Ba2YInTe5 (#36)
functional: vdW-DF-cx
volume: 35.1 Å³/atom
experimental value: volume 35.49 Å³/atom (153 K, diffraction)